With MACE-MPA-0 (machine-learned potential), we obtain for cubic perovskite YAlO3 (Pm-3m) a volume of 10.2 Å³ per atom. Experiment gives YAlO3 (P63/mmc) a volume of 12.34 Å³/atom (diffraction).